First-principles data

Compound & Symmetry & System & Functional & Result & measured \\
\hline
Ge2C & I-4m2 & - & PBEsol & ΔHf 0.54 eV atom⁻¹ & - \\
CuCd2InSe4 & Cm & (010) surface, 10.5 Å film & HISS & calculated E_gap 1.79 eV & bulk CuCd2InSe4 (alloy, F-43m): band gap = 1.05 eV \\